DFT results

PBEsol gives a neutral Ta vacancy in TaMo3 (R-3m) (32-atom cell) a density of states within about 0.4 eV of the Fermi level of 0.658 states/eV per atom.

When bulk LiBiO3 (Pccn) is measured, the band gap is 1.63 eV. TPSS gives a (11-20)-oriented rhombohedral LiBiO3 surface (R-3c, no. 167) (film thickness 10.9 Å) a computed band gap of 0.17 eV.

PBE gives the (110) surface of hafnon (HfSiO4) (film thickness 9.3 Å) an electron affinity of 3.43 eV.

PBE gives trigonal Si3Ge2Sn (P3m1, no. 156) a lattice constant a of 4.063 Å, a lattice constant c of 10.02 Å, a density of 4.034 g/cm³, a mean distance to the nearest neighbour of 2.456 Å and a shortest distance between two atoms other than H of 2.411 Å.

PBEsol predicts that TiTaGe2Si2 (F222) has a bulk modulus of 162 GPa.

HSE06@PBE predicts that a (11-20)-oriented rhombohedral PbCdSSe surface (R3m, no. 160) (film thickness 6.2 Å) has a computed smallest direct gap of 2.808 eV.

PBE+D3 predicts that the (110) surface of β-HgS (F-43m) (18.7 Å film) (remark: doubtful: it includes the strain energy of another functional's geometry) has a surface energy of 0.40 J/m2.

PBE predicts that the (11-20) surface of α-LiAlO2 (R-3m) (4.2 Å film) (remark: doubtful: it includes the strain energy of another functional's geometry) has a surface energy of 2.23 J/m2.

PBEsol gives a neutral Si vacancy (VSi) (site 3 of 3) in orthorhombic ordered Ge0.25Si0.75O2 (Pmmm, no. 47) (supercell of 36 atoms) (remark: doubtful: the moment doesn't fit the electron count, so bands are partly filled on this k-mesh) a net spin moment of the cell of 3.377 μB and a largest spin moment on one atom of 0.490 μB.

PBEsol gives a Si dopant on a Sn site (SiSn) in tetragonal Ag2PbSnSe4 (I-4, no. 82) (1-in-4 replacement) a lattice constant a of 6.047 Å, a lattice constant c of 12.63 Å, a mean distance from the doped site to its 4 nearest neighbours of 2.303 Å and a change in volume per atom of -2.271 %.

PBEsol predicts that a Sb dopant on a Si site (SbSi) (next to 4 Ge, 3 Nb, 1 Si and 2 W) in monoclinic NbWGeSi3 (Pm, no. 6) (1-in-12 replacement) has a lattice constant a of 4.677 Å, a lattice constant b of 4.647 Å, a lattice constant c of 8.075 Å, a mean distance from the doped site to its 10 nearest neighbours of 2.761 Å and a change in volume per atom of 2.618 %.

In the lab, the (110) surface of InP (F-43m) shows an ionisation energy of 5.69 eV ((110) face, photoelectric threshold). PBE+D3(BJ) predicts that the (110) surface of zinc-blende InP (F-43m) (8.3 Å film) has an ionization potential of 5.07 eV.

PBE+D3(BJ) predicts that a neutral Sn vacancy (VSn) (site 1 of 2) in orthorhombic ordered Sn0.75Ge0.25O2 (Cmmm, no. 65) (supercell of 24 atoms) has a net spin moment of the cell of 4 μB and a largest spin moment on one atom of 0.557 μB.

HSE06@PBE predicts that neutral antisite Be on the Zn sublattice (BeZn) in trigonal BeZnSe2 (P3m1, no. 156) (supercell of 36 atoms) has a computed widest gap near the Fermi level of 3.316 eV and a computed gap between filled and empty levels of 3.316 eV.

PBEsol predicts that monoclinic Cs5RbAu2Ge8 (Pm, no. 6) has a volume of 34.5 Å³/atom.

HSE06@PBE gives a sheet of Ga2TeS (R3m) (2 layers) (remark: doubtful) an ionization potential of 5.87 eV.

PBE+D3(BJ) gives the (010) surface of GeSiO4 (Cmmm) (9.2 Å film) an ionization potential of 7.50 eV.

PBEsol gives trigonal ordered In0.5Ga0.5N (P3m1, no. 156) a computed gap between filled and empty levels of 0.036 eV.

PBEsol gives a (100)-oriented monoclinic ordered HfGe0.5Si1.5 surface (C2, no. 5) (film thickness 4.4 Å) a density of states within about 0.2 eV of the Fermi level of 0.564 states/eV per atom.

LDA+SOC predicts that a (100)-oriented monoclinic Te2Se surface (C2, no. 5) (film thickness 18.0 Å) has an electron affinity of 4.45 eV.

LDA gives monoclinic ordered W0.5Mo0.5Si2 (C2/m, no. 12) (remark: doubtful: it includes the strain energy of another functional's geometry) a formation energy of -0.51 eV/atom.

PBE+D3(BJ) gives a free-standing 2D crystal of rhombohedral Ce2TeI2 (R-3m, no. 166) (2-layer) a mean distance to the nearest neighbour of 3.146 Å, a height between the outermost atoms of 18.62 Å and a mean spacing of the layers of 10.94 Å.

PBEsol gives a neutral Hf vacancy (next to 6 C) in Hf5C2N3 (C2/m) (30-atom cell) a density of states within about 0.4 eV of the Fermi level of 0.231 states/eV per atom.

PBEsol predicts that a (100)-oriented monoclinic Sr2CN2Cl2 surface (C2/m, no. 12) (film thickness 14.3 Å) has a mean distance to the nearest neighbour of 2.056 Å, a distance between the film's outermost nuclei of 12.17 Å and a shortest distance between two atoms of 1.236 Å.

PBE predicts that triclinic YIn2Ga9N12 (P1, no. 1) has a density of 5.957 g/cm³, a mean distance to the nearest neighbour of 1.986 Å, a lattice constant a of 6.323 Å, a lattice constant b of 6.677 Å, a lattice constant c of 8.539 Å and a mean distance from In to its 4 nearest neighbours of 2.145 Å.

PBE gives B2 YCu a density of states within about 0.4 eV of the Fermi level of 0.726 states/eV per atom, a Drude plasma energy (mean over directions) of 5.050 eV and a resistivity times mean free path, ρλ (mean over directions) of 11.62 10⁻¹⁶ Ω m².

rVV10 gives an As dopant on a Se site (AsSe) (next to 3 Nb) in hexagonal NbWSe4 (P-6m2, no. 187) (1-in-16 replacement) a lattice constant a of 3.424 Å, a lattice constant c of 13.05 Å, a mean distance from the doped site to its 3 nearest neighbours of 2.612 Å and a change in volume per atom of -0.205 %.

PBE+D3(BJ) predicts that a free-standing 2D crystal of trigonal VSe2 (P-3m1, no. 164) (number of layers: 1) (remark: not the ground state) has a cleavage energy of 0.61 J/m2.

SevenNet-0 (machine-learned potential) predicts that monoclinic Mn3CoB4 (Pm, no. 6) has a bulk modulus of 208 GPa.

MACE-MPA-0 (machine-learned potential) predicts that a (11-20)-oriented rhombohedral Al4PAs2Sb surface (R3m, no. 160) (film thickness 10.2 Å) has a surface energy of 0.58 J/m2.

LDA gives orthorhombic MnPO4 (Cmcm, no. 63) (remark: doubtful: it includes the strain energy of another functional's geometry) a formation energy of -2.23 eV/atom.

PBEsol gives the (110) surface of InN (F-43m) (5.3 Å film) a surface energy of 1.50 J/m2.